Simulation summary

formula, symmetry, system, method, remark, maximum zone-center phonon frequency (no LO-TO splitting) [cm⁻¹], observed
ScBaSiF, "P4/nmm, tetragonal", +1.5% biaxial strain in the (100) plane, r2SCAN, without LO-TO splitting, 315, -
Al3GaYN5, "Imm2, orthorhombic", on the lattice of InGaAl3N5, PBEsol, without LO-TO splitting, 798, -
Al2In5AsSb6, "R3m, rhombohedral", -, PET-OMAD-S (machine-learned potential), without LO-TO splitting, 339, -
CaMgS2, Cmcm, -, LDA, without LO-TO splitting, 379, -
dibismuth triselenide (Bi2Se3), "R-3c, rhombohedral", -, r2SCAN+D4, without LO-TO splitting, 177, Bi2Se3 (R-3m): highest zone-centre phonon 172.5 cm⁻¹ (Raman)
Ru2Ge, "Fm-3m, cubic", -, PET-MAD-S 1.6 (machine-learned potential), without LO-TO splitting, 266, -
WSnBaO6, "P312, trigonal", -, HSE06, without LO-TO splitting, 801, -
Cd2Ir3Zr2, "R-3m, rhombohedral", -2.4% uniaxial strain along [1-100], r2SCAN, without LO-TO splitting, 210, -